Within HSE06+D3(BJ), CH3SiNO (space group Pnma) (on the lattice of CH3GeNO) is found to have a computed band gap of 7.12 eV. Within DFT (PBEsol), tetragonal Hf2GaRbO6 (space group P4/mmm) (at p = 10 GPa) is found to have a computed band gap of 1.71 eV. Within WC, rhombohedral GaLaH6 (space group R-3m) is found to have a computed band gap of 0.00 eV. Within HSE06 hybrid DFT, monoclinic SnCaCl4 (space group C2/m) is found to have a computed band gap of 3.83 eV. monoclinic XeC2O4F2 (space group C2/m) was studied in HSE12, where its computed band gap equals 5.37 eV. monoclinic Zn6Cd4TeS3Se6 (space group Pm) was studied in B1WC, where its computed band gap equals 1.71 eV. Within r2SCAN+rVV10, trigonal Sn3Hf2S6Se4 (space group P3m1) (at p = 1 GPa) is found to have a computed band gap of 0.94 eV. Within r2SCAN meta-GGA, fergusonite yttrium niobate (space group C2/c) ((010) plane strained biaxially by -1.5%) is found to have a computed band gap of 4.08 eV. In experiments on unstrained YNbO4 (monoclinic fergusonite, C2/c), the band gap is 4.55 eV (powder, UV-vis diffuse reflectance). rhombohedral Al2Nb5C2N (space group R-3m) was studied in DFT (PBEsol), where its computed band gap equals 0.00 eV. Within MS2, trigonal GaPtLaO6 (space group P312) is found to have a computed band gap of 0.00 eV. Within mBJ, orthorhombic Au2BaP4 (space group Fddd) is found to have a computed band gap of 0.73 eV. tetragonal TlSr3 (space group P4/mmm) (same cell size and shape as Sr3Al) was studied in HSE12s, where its computed band gap equals 0.00 eV. Within vdW-DF2, ScTiPd6 (space group P4/mmm) is found to have a computed band gap of 0.00 eV. Within RS-DDH, Mg2Al2CdS6 (space group C2/m) is found to have a computed band gap of 2.88 eV. Within rMS-RPBEl, NiTeBr (space group C2/m) is found to have a computed band gap of 0.00 eV. Within HSE06 hybrid DFT, trigonal Al6Cu2MoNb3 (space group P3m1) (shear strain of +4.5% between the [11-20] and [0001] directions) is found to have a computed band gap of 0.00 eV. Within SOGGA, tetragonal Al4IrCaSi2 (space group P4/mmm) (shear strain of +2.4% between the [100] and [001] directions) is found to have a computed band gap of 0.00 eV. Ag3BiO4 (space group Amm2) was studied in HISS+SOC, where its computed band gap equals 0.00 eV. Within r2SCAN meta-GGA, rhombohedral Cu4AgRu2 (space group R3m) ((0001) plane strained biaxially by +1.5%) is found to have a computed band gap of 0.00 eV. monoclinic PdSeBr (space group C2/m) (same cell size and shape as PdSBr) was studied in HSE06 hybrid DFT, where its computed band gap equals 1.35 eV. Within rev-vdW-DF2, monoclinic MoNb2Te6 (space group C2/m) ((100) in-plane biaxial strain of +1%, no out-of-plane cell relaxation) is found to have a computed band gap of 0.00 eV. Within HSE06 hybrid DFT, calcite-type ferric borate (space group R-3c) is found to have a computed band gap of 3.55 eV. Within r2SCAN meta-GGA, trigonal SnIrBaO6 (space group P312) is found to have a computed band gap of 0.17 eV. Within HSE06+D3(BJ), orthorhombic MoWS4 (space group Cmm2) is found to have a computed band gap of 1.53 eV. Experiment gives MoWS4 (alloy, P63/mmc) a band gap of 1.4 eV (photoluminescence at ambient conditions).